Computed values

formula  symmetry  system  theory  remark  result  expt.
α-Mn2O3  No. 61  -  optB88-vdW  -  V/N 10.6 A^3/atom  volume 10.43 Å³/atom (diffraction)
vaesite (NiS2)  -  -  OFR2  -  V/N 14.7 A^3/atom  volume 15.24 Å³/atom (135 K, diffraction)
rock-salt RbF  No. 225  structure from r2SCAN relaxation  G0W0@r²SCAN, plus r²SCAN's shift by spin-orbit coupling  -  calculated smallest valence-to-conduction band separation at the same k-point 9.95 eV  band gap 10.4 eV
MnLiPO4  No. 62  -  BLYP  -  calculated smallest valence-to-conduction band separation at the same k-point 2.39 eV  -
tetragonal BaC2  -  -  LAK  -  formation energy per atom -0.08 eV per atom  formation enthalpy -74.9 kJ/mol (298.15 K)
eulytine (Bi4Si3O12)  -  -  HSE06+D3  -  orientation-averaged shear modulus G 59.3 GPa; isotropic modulus of elasticity E 140 GPa; effective isotropic Poisson ratio 0.179; c11 158 GPa; c12 30.0 GPa; c13 30.0 GPa  -
green phase CuTm2BaO5  -  -  DFT-LDA  -  formation energy per atom -3.12 eV per atom  -
In2La2BaSe7  No. 55  geometry optimized at the r²SCAN+rVV10 level  r²SCANh  -  calculated VBM–CBM gap 1.68 eV  -
InTiPd2  No. 225  -  rVV10  -  spin magnetic moment of Ti 0.00 μB  -
TiNiSb  F-43m  -  PBE+D3  -  lattice parameter a 5.873 angstrom  a = 5.872 Å (diffraction)
IrS2  No. 62  -  HSE06, corrected for spin-orbit coupling  -  calculated smallest valence-to-conduction band separation at the same k-point 1.44 eV  optical gap 0.9 eV (300 K, direct)
BiPdEr  No. 216  -  vdW-DF-cx  -  orientation-averaged shear modulus G 42.0 GPa; isotropic modulus of elasticity E 109 GPa; effective isotropic Poisson ratio 0.302; c11 145 GPa; c12 65.5 GPa; c13 65.5 GPa  Young's modulus 110 GPa (half-Heusler, polycrystal, spark plasma sintered, PEM)
CuBaB2O5  No. 5  -  HSEsol  of the electrons alone, at long wavelengths  refractive index n 1.73; birefringence 0.180  -
cubic Sc2O3  No. 206  -  HSE  -  high-frequency dielectric constant 3.91  electronic permittivity 4 (square of refractive index)
orthoferrite FeTmO3  -  -  HSE06+D3  -  V/N 10.7 A^3/atom  volume 11.10 Å³/atom (diffraction)
Ca2Fe2O5  Pnma  -  HSE06+D3  -  orientation-averaged shear modulus G 63.6 GPa; isotropic modulus of elasticity E 166 GPa; effective isotropic Poisson ratio 0.309; c11 222 GPa; c12 98.4 GPa; c13 100 GPa  -
ZnY2BaO5  No. 62  -  r²SCAN0  -  static k value 17.8  static permittivity 15.4 (ceramic, at 10 GHz)
La3Te4  No. 220  -  vdW-DF2  -  longitudinal sound speed c_l 3.04 km s⁻¹; transverse sound velocity v_t 1.32 km s⁻¹; T_D 135 K  Debye temperature 205 K (calorimetric, low-temperature heat capacity)
C-type Lu2O3  -  -  r²SCAN+rVV10  -  orientation-averaged shear modulus G 74.7 GPa; isotropic modulus of elasticity E 195 GPa; effective isotropic Poisson ratio 0.306; c11 251 GPa; c12 125 GPa; c13 125 GPa  shear modulus 69.31 GPa (Mn2O3 type, polycrystal, 293 K, 96% dense, resonance), Young's modulus 180 GPa (cubic), Poisson's ratio 0.3 (ceramic)
InNbO4  P2/c  -  rev-vdW-DF2  -  V/N 12.2 A^3/atom  volume 11.96 Å³/atom (diffraction)
TbB4  No. 127  -  GGA-PBEsol  -  lattice parameter a 7.073 angstrom; c 3.998 angstrom  a = 7.118, c = 4.029 Å (tetragonal)
Bi2Ge3O9  P63/m  -  B3LYP  -  c33 56.8 GPa; c44 24.0 GPa; c66 40.6 GPa  -
SnAu2K2S4  No. 2  -  vdW-DF3-opt2  -  V/N 26.5 A^3/atom  volume 26.85 Å³/atom (diffraction)
Li2In2GeSe6  Cc  -  optB88-vdW  -  formation energy per atom -0.70 eV per atom  -